[PET-OMat-S+D3(BJ) (machine-learned potential)] MoSeTe [P-6m2]: lowest zone-center optical phonon frequency (negative if imaginary) = 27.59 cm^-1
[PBEsol] germanium(IV) oxide [I41/amd]: lowest zone-center optical phonon frequency (negative if imaginary) = 191.8 cm^-1, relative permittivity ε_r (electronic contribution, averaged over directions) = 4.037; vs experiment: GeO2 (P42/mnm): electronic permittivity 4.1 (in the basal plane)
[Tersoff (force field)] GeSi5 [P3m1], pressurized to 3 GPa: lowest zone-center optical phonon frequency (negative if imaginary) = 63.61 cm^-1
[PET-OMat-S (machine-learned potential)] HfSi3C3Sn [Cm]: lowest zone-center optical phonon frequency (negative if imaginary) = 70.69 cm^-1
[optB88-vdW] tungsten(IV) selenide [P63/mmc], in the unit cell of WS2: lowest zone-center optical phonon frequency (negative if imaginary) = 38.61 cm^-1
[PBEsol] WTi [Cmmm], ε_biax = -1% in the (001) plane: lowest zone-center optical phonon frequency (negative if imaginary) = 153.3 cm^-1
[PBE+D3(BJ)] AlIn2Sb3 [I-4m2]: lowest zone-center optical phonon frequency (negative if imaginary) = 37.33 cm^-1
[PET-OMat-S (machine-learned potential)] Nb3Zr2C2N3 [R3m]: lowest zone-center optical phonon frequency (negative if imaginary) = 92.37 cm^-1
[PET-MAD-S 1.6 (machine-learned potential)] MgN2 [I4/mmm]: lowest zone-center optical phonon frequency (negative if imaginary) = 164.9 cm^-1
[PBE] spinel trihafnium tetranitride: lowest zone-center optical phonon frequency (negative if imaginary) = 66.26 cm^-1, birefringence (n_e − n_o) = 0.000
[PBEsol] Ti2LaKO6 [Amm2], ε_biax = +1% in the (001) plane: lowest zone-center optical phonon frequency (negative if imaginary) = -54.24 cm^-1
[PET-OMat-S (machine-learned potential)] InGeSbTe4 [I-4m2]: lowest zone-center optical phonon frequency (negative if imaginary) = -79.95 cm^-1
[MACE-MPA-0 (machine-learned potential)] NbSc2PbO6 [R32]: lowest zone-center optical phonon frequency (negative if imaginary) = -251.0 cm^-1
[PBE] Al2AsSb [R3m]: lowest zone-center optical phonon frequency (negative if imaginary) = 59.81 cm^-1
[PBEsol] osmium [P63/mmc]: lowest zone-center optical phonon frequency (negative if imaginary) = 167.6 cm^-1
[PBEsol] B2 AgMg, ε_biax = +1.5% in the (111) plane: lowest zone-center optical phonon frequency (negative if imaginary) = 193.6 cm^-1